We ran PBEsol on a nanosheet of ordered W0.5Mo0.5S2 (-0.5% equibiaxial in-plane strain) and found that its calculated band gap is 1.75 eV.
When trigonal ordered Mo0.5W0.5Te2 in P-3m1, No. 164 is calculated with revPBE, the calculated band gap is 0.72 eV.
When monoclinic In3GaPAs3 in Pm, No. 6 is calculated with PBEsol, the calculated band gap is 0.00 eV.
We ran PBEsol on cubic ordered Sn0.5Si0.5 in F-43m, No. 216 ((111) in-plane biaxial strain of -1.5%) and found that its calculated band gap is 0.38 eV.
We ran PBE0@PBE on monoclinic Ge3C5 in Cm, No. 8 (at 1.5 GPa) (remark: doubtful: the step to a band edge, which was taken from another method's bands, may not hold here) and found that its calculated band gap is 1.44 eV.
Experiment gives ZnO (hexagonal, P63mc) a band gap of 3.35 eV. When hexagonal ZnO in P6_3/mmc, No. 194 is calculated with HSE06@PBE, the calculated band gap is 2.37 eV.
When orthorhombic PdNiGe2 in Pmn2_1, No. 31 ((001) in-plane biaxial strain of +1.2%) is calculated with PBE, the calculated band gap is 0.00 eV.
When monoclinic ordered Hf0.25Ti0.75O2 in Cm, No. 8 ((010) in-plane biaxial strain of +2.4%) is calculated with HSEsol, the calculated band gap is 4.38 eV.
When a sheet of GeBiSbTe4 (+1% uniaxial strain in its plane, at right angles to a shortest lattice vector) is calculated with HSE06, the calculated band gap is 0.51 eV.
We ran PBEsol on Co3Pd3Ni2 in Pmm2 and found that its calculated band gap is 0.00 eV.
When rhombohedral Nb2WMo2 in R-3m, No. 166 ((0001) in-plane biaxial strain of -3%) is calculated with r2SCAN, the calculated band gap is 0.00 eV.
When tetragonal Ba2AlTaO6 in P4/mmm, No. 123 (applied [100]–[001] shear of +3.6%) is calculated with PBEsol, the calculated band gap is 0.84 eV.
When tetragonal ordered Ti0.5Zr0.5N in P4/mmm, No. 123 is calculated with AM05, the calculated band gap is 0.00 eV.
When rhombohedral PbCaTi2O6 in R3m, No. 160 is calculated with HSE06, the calculated band gap is 3.63 eV.
We ran HSE06@PBE on orthorhombic ordered Sn0.5Ge0.5O in Aem2, No. 39 and found that its calculated band gap is 2.31 eV.
We ran r2SCAN on monoclinic Ti4V3N7 in C2/m, No. 12 and found that its calculated band gap is 0.00 eV.
Measurements on unstrained Li3Bi (Fm-3m) find a band gap of 0.7 eV (thermal gap). When hexagonal Li3Bi in P6_3/mmc, No. 194 ([0001] axis strained uniaxially by -1.6%) is calculated with PBE0, the calculated band gap is 1.54 eV.
When triclinic SbI3Cl8 in P-1, No. 2 ([100] axis strained uniaxially by +1%) is calculated with HSE06@PBE, the calculated band gap is 1.83 eV.
We ran HSE06@PBE on trigonal ordered WS0.5Se1.5 in P3m1, No. 156 and found that its calculated band gap is 1.38 eV.
When tetragonal RbNaPb2Cl6 in P4/mmm, No. 123 is calculated with HSE06, the calculated band gap is 2.36 eV.
Experiment gives unstrained ScPO4 (I41/amd) an optical gap of 7.5 eV (powder, exciton peak in VUV luminescence excitation spectrum). We ran HSEsol on tetragonal ScPO4 in I-4, No. 82 ((001) in-plane biaxial strain of +1.6%) and found that its calculated band gap is 6.73 eV.
When unstrained PbSnS2 (Pnma) is measured, the optical gap is 1.05 eV. When PbSnS2 in R-3m (on the lattice of PbSnSe2) is calculated with PBE0, the calculated band gap is 1.39 eV.
We ran AM05 on hexagonal HfV in P-6m2, No. 187 (at 20 GPa) and found that its calculated band gap is 0.00 eV.
We ran GFN1-xTB (tight binding) on tetragonal PbSi9 in I-4, No. 82 (applied [110]–[001] shear of +1.8%) and found that its calculated band gap is 0.23 eV.
We ran r²SCAN+SOC on tetragonal Tl2BC2 in I4/mmm, No. 139 and found that its calculated band gap is 0.00 eV.
When monoclinic CoZnO2 in Cm, No. 8 (-2.25% biaxial strain in (001), no Poisson relaxation) is calculated with PBEsol, the calculated band gap is 0.00 eV.
When CaTiO2S in P3m1 (on the lattice of CaTiO2Se) is calculated with HSE06, the calculated band gap is 2.14 eV.
Experimentally, SiO2 (P3121) at ambient pressure has a band gap of 8.6 eV (XPS valence edge plus core-level electron energy loss onset). We ran HSE06@PBE on β-tridymite SiO2 (at 4 GPa) and found that its calculated band gap is 7.26 eV.
When Pb2TeS in P4/mmm (+3.6% shear strain between [110] and [001]) is calculated with HSE06, the calculated band gap is 0.55 eV.
We ran HSE06@PBE on cubic LiH in Fm-3m, No. 225 ((001) in-plane biaxial strain of -2%) and found that its calculated band gap is 3.64 eV.
We ran r2SCAN on orthorhombic TaW3Mo2 in Amm2, No. 38 (applied [100]–[001] shear of +4.5%) and found that its calculated band gap is 0.00 eV.
In experiments on SnS2 (P-3m1), the band gap is 2.2 eV (n-type). When 2H-SnS2 in P-3m1, No. 164 is calculated with PBE0@PBE, the calculated band gap is 3.01 eV.